DFT results

When POF (space group Pna2$_{1}$, #33) is calculated with r2SCAN+D3(BJ) (remark: doubtful: two programs disagree under rVV10), the lattice constant b is 9.135 Å.

We ran EAM (force field) on TiPd$_{7}$ (space group Fm$\bar{3}$m, #225) (+1.5% (001) biaxial strain) and found that its volume is 15.3 Å³/atom.

We ran SevenNet-0 (machine-learned potential) on AuZnAl$_{4}$ (space group I4$_{1}$/amd, #141) and found that its bulk modulus is 90 GPa.

We ran HSEsol on HfRuRhGa (space group F-43m) and found that its density of states within about 0.2 eV of the Fermi level is 0.046 states/eV per atom.

When NbMn$_{4}$Pb (space group F$\bar{4}$3m, #216) is calculated with HSE06, the lowest optical phonon at the zone centre (negative if imaginary) is -30.57 cm⁻¹.

We ran PET-OMat-S (machine-learned potential) on TiRh$_{2}$Al$_{3}$ (space group P4/mmm, #123) (+0.75% (001) biaxial strain) and found that its lowest optical phonon at the zone centre (negative if imaginary) is 106.7 cm⁻¹.

When MgVO3 (space group Cmcm) (-2% uniaxial strain along [001]) is calculated with PET-OMat-S+D3(BJ) (machine-learned potential), the volume is 14.1 Å³/atom. Experiment gives unstrained MgVO3 (Cmmm) a volume of 13.88 Å³/atom (diffraction).

We ran PET-MAD-S 1.6+D3(BJ) (machine-learned potential) on MgHg6Te7 (space group R3m) (-1.6% uniaxial strain along [0001]) (remark: without LO-TO splitting) and found that its highest zone-center phonon is 270 cm-1.

We ran PET-OMat-S (machine-learned potential) on LaSc$_{2}$In$_{3}$ (space group P4/mmm, #123) and found that its volume is 25.2 Å³/atom.

When Ga$_{2}$GeS (space group I$\bar{4}$2d, #122) is calculated with HISS, the theoretical smallest direct gap is 2.018 eV and the hole mass (harmonic mean over directions) is 0.392 m_e.

We ran r2SCAN+D3(BJ) on CaMgPCl (space group R$\bar{3}$m, #166) and found that its lowest optical phonon at the zone centre (negative if imaginary) is 75.77 cm⁻¹.

We ran LDA on NbRh$_{5}$ (space group Cmmm, #65) and found that its density of states within about 0.2 eV of the Fermi level is 0.840 states/eV per atom.

We ran GFN1-xTB (tight binding) on GeSiC (space group P3m1, #156) (6 GPa) and found that its density of states within about 0.2 eV of the Fermi level is 0.212 states/eV per atom.

When Ga2AsP (space group Cm) is calculated with GFN1-xTB (tight binding), the volume is 23.2 Å³/atom.

When TaRuAs (space group F$\bar{4}$3m, #216) is calculated with r2SCAN, the lattice constant a is 5.940 Å, the density is 11.31 g/cm³, the mean distance to the nearest neighbour is 2.572 Å, the shortest distance from Ta to its first shell of neighbours is 2.572 Å and the longest distance from Ta to its first shell of neighbours is 2.572 Å.

We ran r2SCAN on ordered Mg$_{0.25}$Cd$_{0.75}$S$_{0.5}$Se$_{0.5}$ (space group R3m, #160) and found that its volume is 21.0 Å³/atom.

When Sn$_{3}$S$_{2}$Se (space group Immm, #71) (fixed Pb$_{3}$S$_{2}$Se cell) is calculated with r2SCAN, the lowest optical phonon at the zone centre (negative if imaginary) is -124.2 cm⁻¹.

We ran HISS on B$_{2}$AsN (space group P$\bar{4}$m2, #115) (+1% (001) biaxial strain) and found that its theoretical band gap is 1.24 eV.

When BeGePAs (space group Cc, #9) is calculated with PBEsol, the hole mass (harmonic mean over directions) is 0.218 m_e, the shear modulus (Hill average) is 59.33 GPa, the Young's modulus (Hill average) is 143.5 GPa, the Poisson's ratio (Hill average) is 0.209, the longitudinal speed of sound in a polycrystal is 6.170 km/s and the transverse speed of sound in a polycrystal is 3.741 km/s.

When ordered Ta$_{0.5}$Nb$_{0.5}$As$_{0.5}$P$_{0.5}$ (space group Pc, #7) (+1.5% (010) biaxial strain) is calculated with BLYP, the volume is 18.2 Å³/atom.

We ran PBEsol on Y2ZnFe3 (space group R-3m) and found that its formation energy is -0.09 eV/atom.

When Hf$_{2}$ZrRh (space group P4/mmm, #123) (+1.6% axial strain in the [110] direction) is calculated with rVV10, the volume is 20.4 Å³/atom.

When MgHfIrAl (space group F-43m) is calculated with LDA, the hole mass (harmonic mean over directions) is 0.616 m_e and the median energy of the optical transitions is 3.221 eV.

We ran HSE12+SOC on LuTaS$_{4}$ (space group C2/c, #15) (uniaxially strained by +1.5% along [001], zero transverse strain) (remark: without LO-TO splitting) and found that its highest zone-center phonon is 443 cm-1.